GGA-PBEsol predicts that MgZnGe$_2$O$_6$ (Cm) has a heat of formation of -1.93 eV per atom.

SevenNet-0 (machine-learned potential) predicts that tetragonal LaOF (P4/nmm) has a heat of formation of -3.81 eV per atom. Experimentally, LaOF (R-3m) has a formation enthalpy of -1211 kJ/mol (powder, 298 K, oxide melt drop solution calorimetry).